First-principles data

WIr3Co2, (110) film, about 8 Å thick (on the ordered crystal's own axes), with Cu for the outermost Co by PBEsol => electronic density of states near the Fermi level (within about 0.2 eV) 1.237 states/eV per atom, spin polarisation of the electronic states near the Fermi level -15.26 %, largest on-site spin moment 0.965 μB
CuYSi (P4/nmm), point defect Pb_Si, 1 in 8 by HSE06 => energy of substitution 0.82 eV
Ti3Sc (Pmmn) by PBEsol => cell volume per atom 18.1 Å3/atom
Ga4Eu (I4/mmm) by PBEsol => unit-cell parameter a 4.332 angstrom, c 10.44 angstrom [experiment: a = 4.39, c = 10.672 Å (tetragonal BaAl4-type, 90 K, single crystal X-ray diffraction)]
Sn3Ge2Si2 (P1), point defect As_Si (next to 3 Ge and 1 Si), 1 in 8 by r2SCAN+SOC (remark: doubtful: it includes the strain energy of another functional's geometry) => energy of substitution 0.25 eV
Al2Pt4LaMg (R-3m), (11-20)-oriented surface, 8.6 Å film by r2SCAN => γ_surf 1.39 J m-2
Fe2MoV5 (I4/mmm) by r2SCAN => electronic density of states near the Fermi level (within about 0.4 eV) 0.657 states/eV per atom
Ag5Cu3 (P-4m2), neutral Ag vacancy (site 3 of 4), 32-atom cell by r2SCAN => average nearest-neighbor outward relaxation at the defect site -0.054 angstrom, largest atomic shift in the host crystal 0.132 angstrom
Zn2SiF8 (C2/m), (010) surface, 9.7 Å film by r2SCAN => VBM depth below vacuum 8.92 eV
A15 InNb3, point defect Zr_In, 1 in 8 by PET-OMAD-S (machine-learned potential) => energy of substitution 0.18 eV
Zn2MgS3 (I-4m2), neutral point defect Zn_Mg, 30-atom cell, from the pure elements by PBEsol+D3(BJ) (remark: doubtful: it includes the strain energy of another functional's geometry) => energy of formation 1.33 eV
AgFe2S3 (Cmce), point defect Cd_Ag, 1 in 4 by r2SCAN+rVV10 => energy of substitution -0.46 eV